Simulation summary

Sr2Pd2In [C2/c] / r2SCAN / reflectance (450 nm) 47 % / reflectance (550 nm) 59 % / reflectance (633 nm) 61 % / reflectance (650 nm) 61 %
La2 Ni4 P1 Sb3 [P-4m2, tetragonal] / r2SCAN / computed band gap with spin-orbit coupling 0.00 eV
LaBi3V4O16 [C222] / r2SCAN / formation energy -2.4 eV/atom
Cu4 Ni1 Pd3 [Immm, orthorhombic] / r2SCAN + spin-orbit coupling / orbital moments (spins along c, Ni) 0.061 μB / orbital moments (spins along a, Ni) 0.061 μB
As1 Cs3 O3 [P2_13, cubic] / r2SCAN+rVV10 / formation energy -1.7 eV/atom
LiCoGe [P4/nmm] / r2SCAN / absorption of a small sphere in water (400 to 700 nm) 17 μm²/μm³ / absorption of a small sphere in water (700 to 1350 nm) 4.0 μm²/μm³
EuO(OH) [P21/m] / r2SCAN / mean Bader basin volume (Eu) 15.2 Å³ / mean Bader basin volume (O) 14.7 Å³ / mean Bader basin volume (H) 2.8 Å³
K2 O7 Sr1 U2 [I4/mmm, tetragonal] / HSE06 / sizes of the largest moments within atomic spheres (U) 0.83 μB
Br3 Cl4 Rb8 [C2/m, monoclinic] / r2SCAN+rVV10 / mean Bader basin volume (Rb) 31.9 Å³ / mean Bader basin volume (Br) 48.3 Å³ / mean Bader basin volume (Cl) 42.3 Å³
Ca2PdSn [Amm2] / r2SCAN / permittivity at 633 nm (ε1) -6.2 / permittivity at 633 nm (ε2) 12
Ba4Mg3Zn [P4/mmm] / r2SCAN / formation energy -0.1 eV/atom
BiNiSe [P3m1] / r2SCAN+rVV10 / computed band gap with spin-orbit coupling 0.00 eV
C1 Ga1 N1 Sc3 [P-3m1, trigonal] / r2SCAN / mean Bader charge (Sc) 1.69 e / mean Bader charge (Ga) -1.10 e / mean Bader charge (C) -2.03 e / mean Bader charge (N) -1.94 e
tetragonal YOF [P4/nmm] / GW (G₀W₀@r2SCAN) / computed band gap 7.3 eV; vs lab value: YOF (R-3m): band gap = 7.2 eV (powder)
Cr1 Ir1 V14 [Cmmm, orthorhombic] / r2SCAN / mean Bader charge (V) 0.19 e / mean Bader charge (Cr) -0.36 e / mean Bader charge (Ir) -2.29 e
La2MnPt3As4 [P-4m2] / r2SCAN / log moment slope with log volume 0.50 / hydrostatic bulk modulus 117 GPa